Formula & Symmetry & Method & Volume [Å³/atom] & measured \\
\hline
Al₂Zn₃SeS₅ & R3, #146 & r2SCAN meta-GGA & 21.2 & - \\
TmCaCsCl₆ & P312, #149 & r2SCAN+rVV10 & 34.8 & - \\
C₆H₁₈I₆N₂Pb & P2₁/c, #14 & r2SCAN+rVV10 & 15.8 & volume = 16.12 Å³/atom (173 K, diffraction) \\
Heusler SnMnRh₂ & Fm3̄m, #225 & r2SCAN meta-GGA & 15.3 & volume = 15.27 Å³/atom (diffraction) \\
ZrLuGe₄ & Amm2, #38 & r2SCAN meta-GGA & 19.1 & - \\
SrIrPtAl5 & Imm2 & r2SCAN meta-GGA & 19.0 & - \\
Co(ClO₄)₂ (cobalt perchlorate) & R3̄, #148 & r2SCAN+rVV10 & 12.5 & - \\
rhombohedral Fe₁₇Pr₂ & - & r2SCAN meta-GGA & 14.3 & volume = 13.95 Å³/atom (diffraction) \\
DyCuIn & P-62m & r2SCAN meta-GGA & 20.7 & - \\
ordered Cs₀.₂₅Rb₀.₂₅Na₀.₅I & P2/m, #10 & r2SCAN+rVV10 & 41.7 & - \\
half-Heusler NiDySb & - & r2SCAN meta-GGA & 20.9 & volume = 20.92 Å³/atom (diffraction) \\
IrCoMo₂ & Pmm2, #25 & r2SCAN meta-GGA & 14.0 & - \\